Be4 Li1 Pd1 in F-43m | r2SCAN meta-GGA | calculated bandgap energy 0.00 eV
Cr1 O2 in Pnma | r2SCAN meta-GGA | density ρ 4.50 g cm⁻³ | signed distance to the hull of all other phases (positive above) 71 meV/atom | cohesive energy Ec 5.16 eV/atom; vs expt.: Cr1 O2 (P42/mnm): cohesive energy 5.16 eV per atom; Cr1 O2 (rutile, P42/mnm): density 4.89 g/cm³ (X-ray density)
Ni9 O10 Zn1 in P-1 | HSE06 hybrid DFT | E (HSE06) 267 GPa | shear modulus calculated with the HSE06 hybrid functional 104 GPa | bulk modulus calculated with the HSE06 hybrid functional 209 GPa | acoustic impedance 48.71 MRayl
Al2BiP in I-42d, (102) surface | r2SCAN+rVV10 | γ_surf 0.79 J/m^2
Zr6Nb2O17 in C2 | r2SCAN meta-GGA | density ρ 6.18 g cm⁻³ | signed distance to the hull of all other phases (positive above) 20 meV/atom | cohesive energy Ec 7.30 eV/atom
Ba2 C3 O9 Sr1 in P63mc | derived from diffusion Monte Carlo on cohesion (with LDA's fixed nodes) and from the RPA on formation and cohesion (on r2SCAN's orbitals) | amount by which the random phase approximation underestimates the cohesive energy 0.28 eV/atom
Ca1 Ni1 Si3 in I4mm | r2SCAN meta-GGA | density ρ 3.82 g cm⁻³ | signed distance to the hull of all other phases (positive above) 13 meV/atom | cohesive energy Ec 4.64 eV/atom | DOS at the Fermi level 0.27 per eV per atom
Ca2 Ni1 O6 Os1 in P21/c | r2SCAN meta-GGA | G 60 GPa | E 160 GPa
wurtzite CuI in P63mc | r2SCAN meta-GGA | mean atomic volume 27.3 Å^3/atom; vs expt.: volume 28.51 Å³/atom (diffraction)
Ruddlesden-Popper Sr2SnO4 in I4/mmm | HSE06 hybrid DFT | net magnetization 0.00 μB per atom
Hf4Os5Al in P4/mmm | r2SCAN meta-GGA | formation energy per atom -0.70 eV/atom
Co3 Ga1 in P63/mmc | r2SCAN meta-GGA | highest magnetic moment on any atom 1.77 Bohr magnetons | saturation magnetisation μ_0M_s 1.27 T | Fermi-level spin polarization magnitude 73 % | E(lowest non-FM order) − E(FM) 23 meV per magnetic atom